First-principles data

Within r2SCAN, Sc<sub>2</sub>VMo<sub>2</sub>C<sub>5</sub> in P6<sub>3</sub>/mmc, #194 is found to have a magnetization M of 0.0 Bohr magnetons per atom. Within r2SCAN+U, Hg3FeF6 in R-3 is found to have a V/N of 19 A^3/atom. Within r2SCAN+rVV10, ZrOTe in P4/nmm, #129 is found to have a ρ<sub>calc</sub> of 6.53 g cm⁻³, an E<sub>hull</sub> (compound itself excluded from the hull) of 21 meV atom⁻¹ and a cohesive energy of 6.19 eV per atom. Within HSEsol, CsRbSn2I6 in Imm2 is found to have a calculated E<sub>g</sub> (direct) of 1.09 eV, a ρ<sub>calc</sub> of 4.44 g cm⁻³ and an E<sub>hull</sub> (compound itself excluded from the hull) of 14 meV atom⁻¹. As measured, Cs0.5Rb0.5SnI3 (alloy, Pnma) has a band gap of 1.5 eV (film, photoluminescence peak). Within r2SCAN+U, Na3Ni2AlO6 in C2 is found to have a site magnetic moment (max.) of 1.67 μB, a μ_0M_s of 0.00 T and a FM stabilisation energy against the most favourable competing order of -2 meV per magnetic atom. GdCu<sub>3</sub>O<sub>6</sub> in C2/m, #12 was studied in r2SCAN, where its calculated E<sub>gap</sub> equals 0.8 eV. CsXeF<sub>2</sub>(BF<sub>4</sub>) in P3m1, #156 was studied in r2SCANh, where its calculated E<sub>g</sub> (direct) equals 5.35 eV, its ρ<sub>calc</sub> equals 2.34 g cm⁻³ and its E<sub>hull</sub> (compound itself excluded from the hull) equals 73 meV atom⁻¹. Within r2SCAN+U+rVV10, MnPoBr<sub>6</sub> in P-31c, #163 (remark: the magnetic order is undecided) is found to have a site magnetic moment (max.) of 4.55 μB, a μ_0M_s of 0.00 T and a FM stabilisation energy against the most favourable competing order of 0.0 meV per magnetic atom.